DFT results

We ran GFN1-xTB (tight binding) on GeSi7 (space group #25) (uniaxially strained by +3% along [001], zero transverse strain) and found that its strain energy is 7.513 meV atom⁻¹ and its uniaxial normal stress (compression negative) is 3.514 GPa. When Au2ZnSiTe4 (space group #82) is calculated with DFT (r2SCAN), the atomic volume is 29 Å³ per atom. We ran DFT (r2SCAN) on Cu2GaAlO4 (space group #82) and found that its calculated density is 5.279 g/cc, its average nearest-neighbour interatomic distance is 1.863 Å, its length of lattice vector a is 4.597 Å, its c-axis lattice parameter is 8.567 Å and its average nearest-neighbor distance around Cu (CN = 4) is 2.107 Å. When Ge3Si5C8 (space group #156) is calculated with DFT (r2SCAN) (remark: without LO-TO splitting), the highest phonon wavenumber at q = 0 (without LO–TO splitting) is 931 cm^-1. We ran hybrid DFT (HSE06) on SnGeSeTe (space group #160) (pressure: 0.5 GPa) and found that its theoretical minimum direct band gap is 0.664 eV. We ran r²SCAN+SOC on c-Zr3N4 (space group #220) (+2% (001) biaxial strain) and found that its atomic volume is 11 Å³ per atom. Experiment gives unstrained Zr3N4 (I-43d) a volume of 10.94 Å³/atom (diffraction). We ran hybrid DFT (HSE06) on GaAl3BAs5 (space group #160) (-0.75% (0001) biaxial strain) and found that its theoretical bandgap energy is 1.0 eV. We ran DFT (LDA) on TlPbI3 (space group #140) and found that its frequency of the lowest Γ-point optical mode (negative values denote imaginary frequencies) is -37.65 cm^-1. We ran optB88-vdW on In2GaBSb2P2 (space group #25) (remark: doubtful: it includes the strain energy of another functional's geometry) and found that its mixing enthalpy with respect to Pmm2 In2GaBSb4 and Pmm2 In2GaBP4 is 79.22 meV atom⁻¹. We ran r²SCANh on CsAuCdTe2 (space group #67) and found that its theoretical bandgap energy is 2.6 eV. When In2TeSe (space group #160) is calculated with DFT (LDA) (remark: doubtful: the gap is so narrow that the bands may be crossed or inverted), the theoretical bandgap energy is 0.1 eV. We ran DFT (PBEsol) on RuIr3 (space group #47) and found that its bulk elastic modulus is 382 GPa. In experiments on Ir0.75Ru0.25 (alloy, Fm-3m), the bulk modulus is 332 GPa (X-ray diffraction in a diamond anvil cell).